Computed values

Compound & Symmetry & Case & experimental value & Theory & Remark & Result \\
\hline
Si1 Te6 Ti2 & C2/m, no. 12 & (001) biaxial strain, ε$_∥$ = +2%, ε$_⊥$ = 0 & - & DFT-PBEsol & - & density of states within about 0.2 eV of the Fermi energy 0.468 states/eV per atom \\
ordered Sn$_{0.25}$Ge$_{0.5}$Si$_{0.25}$O$_2$ & Imm2, no. 44 & - & - & HSE06@PBE & - & calculated E$_{gap}$ 3.73 eV \\
Na4PtPdF12 & R-3m & - & - & PBE0@PBE & - & calculated E$_{gap}$ 4.47 eV \\
Al5 B1 In2 N8 & P3m1, no. 156 & at 4.5 GPa & - & DFT-PBE & - & lattice parameter along the a axis 3.150 Å; lattice constant c 20.62 Å; mass per unit volume 4.570 g cm⁻³; average nearest-neighbour interatomic distance 1.850 Å; shortest N nearest-neighbour distance 1.491 Å; d$_{max}$ from N to its first coordination shell 2.068 Å \\
H1 Si3 & P$\bar{3}$m1, no. 164 & +1% equibiaxial strain in (0001) & - & PBEsol0 & - & calculated E$_{gap}$ 2.21 eV \\
cubic CeRu4P12 & Im-3, cubic & P = 8 GPa & - & MACE-MPA-0 (machine-learned potential) & without LO-TO splitting & maximum zone-center phonon frequency (no LO-TO splitting) 440 cm⁻¹ \\
SrCaTi2O6 & I-42m & -1% uniaxial strain along [110] & - & DFT-PBE & - & cell volume per atom 11.8 Å^3/atom \\
TiAgCoAl intermetallic & Pmmm, no. 47 & - & - & PET-OMat-S (machine-learned potential) & - & ΔE$_f$ -0.13 eV atom⁻¹ \\
Ge1 Li2 O6 Te1 & R3, no. 146 & +2% equibiaxial strain in (0001) & unstrained Ge1 Li2 O6 Te1 (R3): band gap = 4.65 eV (powder, diffuse reflectance) & GW (G0W0@PBE) & - & calculated minimum direct band gap 3.271 eV \\
BaCo2Bi2O & P4/mmm & -2.25% biaxial strain in the (001) plane, other dimensions held & - & DFT-PBEsol & - & density of states within about 0.2 eV of the Fermi energy 1.043 states/eV per atom; spin polarization near the Fermi level -31.02 %; largest single-site spin moment (m$_{max}$) 1.212 μB \\
S1 Sb2 Se1 Te1 & R3m, no. 160 & - & - & PET-MAD-S 1.6+D3(BJ) (machine-learned potential) & - & lowest zone-centre optic mode frequency (negative when imaginary) 43.42 cm⁻¹ \\
rhenium tin telluride ReSnTe$_4$ & P3m1, no. 156 & - & - & LAK & - & density of states within about 0.2 eV of the Fermi energy 0.775 states/eV per atom \\
Hf1 O1 S1 Sn1 & P3m1, no. 156 & - & - & DFT-PBE & doubtful: it includes the strain energy of another functional's geometry & ΔE$_f$ -1.39 eV atom⁻¹ \\
Si5C3Ge2 & Cm & +3.6% uniaxial strain along [001] & - & DFT-PBEsol & - & lattice parameter along the a axis 12.18 Å; b 3.094 Å; lattice constant c 8.960 Å; mass per unit volume 3.813 g cm⁻³; average nearest-neighbour interatomic distance 2.017 Å; shortest C nearest-neighbour distance 1.854 Å \\
indium gallium phosphide InGa$_5$P$_6$ & Cm, no. 8 & -1.5% equibiaxial strain in (001) & - & DFT-PBE & - & strain energy per atom 4.116 meV per atom; average of the two in-plane principal stresses (tension taken as positive) -2.053 GPa \\
ordered GaP$_{0.8}$As$_{0.2}$ & R3m, no. 160 & [1$\bar{1}$00] axis strained uniaxially by +1.6% & - & SevenNet-l3i5 (machine-learned potential) & - & strain energy per atom 1.688 meV per atom; uniaxial stress (tension positive) 1.592 GPa \\
molybdenum iron boride MoFeB$_2$ & Pmc2$_1$, no. 26 & +2% equibiaxial strain in (100) & - & DFT-PBEsol & - & lattice parameter along the a axis 2.931 Å; b 4.413 Å; lattice constant c 5.782 Å; mass per unit volume 7.699 g cm⁻³; average nearest-neighbour interatomic distance 1.993 Å; shortest Mo nearest-neighbour distance 2.269 Å \\
Ba1 O2 S1 V1 & Pmm2, no. 25 & [010] axis strained uniaxially by +1.5% & - & DFT-PBEsol & - & cell volume per atom 17.0 Å^3/atom \\
SrPbHf2O6 & P4/mmm & - & - & DFT-PBEsol & - & bulk modulus B 178 GPa \\
gold indium oxide AuInO$_3$ & C2/c, no. 15 & -2% equibiaxial strain in (010) & - & DFT-PBE & - & m$_e$* 1.02 m0 \\
As1 Ba1 Mn1 P1 & I4/mmm, no. 139 & +0.8% equibiaxial strain in (110) & - & PET-OMat-S (machine-learned potential) & - & strain energy per atom 1.301 meV per atom; average of the two in-plane principal stresses (tension taken as positive) 1.133 GPa \\
C8 Nb1 Si7 & P3m1, no. 156 & - & - & DFT (LDA) & - & cell volume per atom 10.6 Å^3/atom \\
ordered W$_{0.5}$Mo$_{0.5}$O$_3$ & P4mm, no. 99 & at 1.5 GPa & - & MACE-MPA-0 (machine-learned potential) & without LO-TO splitting & maximum zone-center phonon frequency (no LO-TO splitting) 974 cm⁻¹ \\
lithium copper aluminum nitride Li$_2$CuAlN$_2$ & Pmn2$_1$, no. 31 & - & - & revPBE & - & ΔE$_f$ -0.43 eV atom⁻¹ \\
C2 Ge1 Pb3 & P6$_3$mc, no. 186 & - & - & PET-OMat-S (machine-learned potential) & without LO-TO splitting & maximum zone-center phonon frequency (no LO-TO splitting) 450 cm⁻¹ \\
Ga2 Ge2 O5 & P$\bar{3}$m1, no. 164 & - & - & rVV10 & without LO-TO splitting & maximum zone-center phonon frequency (no LO-TO splitting) 472 cm⁻¹ \\
La2CuZrS6 & Fm-3m & - & - & DFT-PBEsol & - & mass per unit volume 4.924 g cm⁻³; average nearest-neighbour interatomic distance 2.512 Å; lattice parameter along the a axis 9.447 Å; average distance from the Zr site to its 6 nearest neighbors 2.437 Å \\
Br1 Re3 Se2 Te2 & - & sheet & - & DFT-PBE & - & E$_{vac}$ − E$_{CBM}$ 5.01 eV \\
tungsten molybdenum silicide WMo$_2$Si$_6$ & C222, no. 21 & - & - & DFT-PBE & - & cell volume per atom 13.6 Å^3/atom \\
zirconium oxide ZrO$_2$ & P4$_2$/nmc, no. 137 & - & highest zone-centre phonon = 648 cm⁻¹ (tetragonal, powder, Raman spectroscopy) & DFT-PBEsol & without LO-TO splitting & maximum zone-center phonon frequency (no LO-TO splitting) 641 cm⁻¹ \\
CsCu3O2 & P-3m1 & - & a = 5.25, c = 5.442 Å (diffraction) & DFT-PBE & - & lattice parameter along the a axis 5.213 Å; mass per unit volume 4.373 g cm⁻³; average nearest-neighbour interatomic distance 2.133 Å \\
HfSn2S6 & - & sheet & - & DFT (LDA) & - & E$_{vac}$ − E$_{CBM}$ 5.93 eV \\